First-principles data

| formula | space group | case | method | theoretical electronic band gap [eV] | measured |
|---|---|---|---|---|---|
| PbGe8Si3 | P3m1, no. 156 | at 4 GPa | r2SCAN50 | 1.75 | - |
| SrGe2Br6 | C2/m, no. 12 | - | HSE06 | 3.28 | - |
| MgPt2Al | I4/mmm, no. 139 | on the lattice of MgPt2In | optB88-vdW | 0.00 | - |
| Cs2Na3LiF6 | C2 | - | HSE06 | 8.12 | - |
| YScAl2O6 | R-3, no. 148 | - | DD-RSH-CAM | 8.42 | - |
| MgZn2O3 | I-4m2, no. 119 | -2% biaxial strain in the (001) plane | RS-DDH | 3.80 | MgZn2O3 (alloy, P63mc): band gap 3.99 eV (film, optical transmission) |
| Mg2AgInSe4 | I-42m, no. 121 | at 3 GPa | r2SCAN0 | 3.28 | - |
| AgIn3As2Se2 | P-4m2, no. 115 | - | r2SCAN0 | 1.26 | - |
| Y2PBi | P4/nmm, no. 129 | - | PBEsol | 0.00 | - |
| Ba2AgP | R-3m, no. 166 | - | DD-RSH-CAM | 1.22 | - |
| wurtzite BeO | P63mc | - | HSE06 | 9.64 | band gap 10.6 eV (wurtzite) |
| HfPtAl | P6_3/mmc, no. 194 | on the lattice of TiPtAl | HSE06 | 0.00 | - |
| Ga4Se3S5 | P1, no. 1 | -1.2% biaxial strain in the (001) plane | optB86b-vdW | 0.88 | - |
| KY2BiO6 | R3, no. 146 | at 8 GPa | HSE06 | 3.36 | - |
| Hf2RhAu | P4/mmm | on the lattice of Hf2RhZn | LDA | 0.00 | - |
| RuRh2Pt | P4/mmm, no. 123 | - | LDA | 0.00 | - |